Computed values

LaNbO4 [I41/a], -3% uniaxial strain along [001] | SOGGA | volume 13 Å³ per atom; vs measured: unstrained LaNbO4 (C2/c): volume 13.85 Å³/atom (diffraction)
Rb₂TeBrCl₅ [Cm] | r2SCAN | volume 32 Å³ per atom
Ba₃SrNb₂O₉ [P3̄m1], under biaxial strain of -2.4% in the (0001) plane | r2SCAN | volume 15 Å³ per atom; vs measured: unstrained Ba3SrNb2O9 (P63/mmc): volume 16.33 Å³/atom (diffraction)
Ta₄WMo [P4/mmm] | PET-MAD-S 1.6 (machine-learned potential) | volume 17 Å³ per atom
GaAl₂NP₂ [Imm2], at 3 GPa | PBEsol | volume 16 Å³ per atom
GeSi4C4Sn [I-4] | mBEEF | volume 13 Å³ per atom
K₂PdH₂ [I4/mmm] | r2SCAN | volume 21 Å³ per atom
SrPdAs [I41md] | HSE06 | volume 23 Å³ per atom
Hf₂Zr₂S₃Se₅ [P3m1] | rVV10 | volume 25 Å³ per atom
Sn3MoS6Se2 [P3m1] | r2SCAN+rVV10 | volume 23 Å³ per atom
In₂SbBi [P4̄m2] | PET-OMat-S (machine-learned potential) | volume 38 Å³ per atom
LaCuAl₂Ga [I4mm], under biaxial strain of -1.5% in the (001) plane | LDA | volume 18 Å³ per atom